DFT results

DFT-PBEsol gives Ca3 Cd2 Cu2 P4 in P-3m1, No. 164 (lattice fixed to that of Ca3Cu2Zn2P4) an elastic constant C44 of 52.68 GPa, a Poisson's ratio (Hill average) of 0.264, a longitudinal speed of sound in a polycrystal of 5.837 km/s, a transverse speed of sound in a polycrystal of 3.304 km/s and an elastic Debye temperature of 415.7 K.
TM predicts that Hg5 Mg1 S2 Te4 in P3m1, No. 156 (-1.2% biaxial strain parallel to (0001)) has an energy relative to the unstrained cell of 1.962 meV/atom and a mean in-plane stress, positive in tension of -0.813 GPa.
LDA+U predicts that FeCl2F6 in R-3 (at 6 GPa) has a net moment of 0.22 μB per atom.
Measurements on AuSn4 (η, Aea2) find a formation enthalpy of -38.7 kJ/mol (273 K). optB88-vdW gives eta-AuSn4 in Ccce an energy of formation of 0.01 eV per atom.
GFN1-xTB (tight binding) predicts that Mo3SSe5 in Cm (-1.5% biaxial strain in the (001) plane) has a hole mass (harmonic mean over directions) of 1.582 m_e.
DFT-r2SCAN predicts that Cd1 Se2 Te4 Zn5 in P3m1, No. 156 has an energy of formation of -0.61 eV per atom.
DFT-PBEsol predicts that Al4 Mn1 Pd2 in R-3m, No. 166 (↑↓↑↓ spin stacking of (10-11) planes) has a net moment of 0.00 μB per atom.
DFT (LDA) predicts that Cs1 Na2 P1 in R-3m, No. 166 (remark: doubtful: it includes the strain energy of another functional's geometry) has an energy of formation of -0.30 eV per atom.
rev-vdW-DF2 gives Cl6 I1 P1 in P-421m, No. 113 a mean electron mass of 2.71 electron masses.
DFT-r2SCAN gives TaP in I41md (+2% uniaxial strain along [001]) an energy relative to the unstrained cell of 4.407 meV/atom and a uniaxial stress, positive in tension of 4.535 GPa.
PET-OMat-S (machine-learned potential) predicts that Pd1 Ta3 in Cmmm, No. 65 has an energy of formation of -0.18 eV per atom.
SCAN gives HCl in Pnma (at 6 GPa) a mean electron mass of 0.57 electron masses.
DFT-HSE06 gives Al4 Ca1 Pd2 Si2 Sr1 in C2, No. 5 (-2.4% biaxial strain parallel to (100)) (remark: doubtful) an energy relative to the unstrained cell of 11.45 meV/atom.
DFT-r2SCAN predicts that L21 FeCo2Ge has a density of states within about 0.2 eV of the Fermi level of 0.156 states/eV per atom, a mean Fermi velocity of 9.721 10⁵ m/s, a spin polarisation near the Fermi level of 93.45 % and a largest spin moment on one atom of 3.103 μB.
PET-MAD-S 1.6 (machine-learned potential) gives Mo6 Ta1 in R-3m, No. 166 a lowest optical phonon at the zone centre (negative if imaginary) of 129.1 cm⁻¹.
DFT-r2SCAN gives Ta7 V1 in Pmmm, No. 47 a density of states within about 0.2 eV of the Fermi level of 1.334 states/eV per atom.
EAM (force field) gives Al6 Ni1 Ti1 in C2/m, No. 12 (under 2.5 GPa) (remark: doubtful: it relaxed to a cell whose proportions differ from the given one's by over 8%) a volume of 15.7 Å³ per atom.
As measured, CO2 (Pa-3) has a Poisson's ratio of 0.26 (80 K). PET-OMAD-S+D3(BJ) (machine-learned potential) gives CO2 (carbon dioxide) in P42/mnm, No. 136 an elastic constant C44 of 6.43 GPa and a Poisson's ratio (Hill average) of 0.252.
PET-MAD-S 1.6 (machine-learned potential) predicts that Mg2AgAlS4 in Fmm2 has a volume of 22.0 Å³ per atom.
DFT-PBEsol predicts that Mo1 Nb2 O6 Ti1 in R3, No. 146 has a reflectance at 589 nm of 45.12 %, a refractive index at 589 nm of 2.909, an extinction coefficient at 589 nm of 2.434, a refractive index at 193 nm of 2.042 and an extinction coefficient at 193 nm of 0.946.
DFT (LDA) gives Al1 Ca1 S1 Sb1 in R3m, No. 160 (remark: doubtful: it includes the strain energy of another functional's geometry) an energy of formation of -1.01 eV per atom.
SOGGA predicts that FeNiSe in P-3m1 (remark: doubtful: it includes the strain energy of another functional's geometry) has an energy of formation of -0.09 eV per atom.
SevenNet-l3i5+D3(BJ) (machine-learned potential) gives UO2Cl2 (uranyl chloride) in R-3m, No. 166 a shear modulus (Hill average) of 16.85 GPa, a Young's modulus (Hill average) of 43.97 GPa, an elastic constant C11 of 100.7 GPa, an elastic constant C12 of 45.46 GPa, an elastic constant C13 of 15.30 GPa and an elastic constant C33 of 37.90 GPa.
DFT-HSE06 predicts that Lu1 Si2 Y1 in Amm2, No. 38 (remark: doubtful: differences from other cells or methods may come from unequal k-meshes, smearings or other settings) has a density of states within about 0.2 eV of the Fermi level of 0.403 states/eV per atom.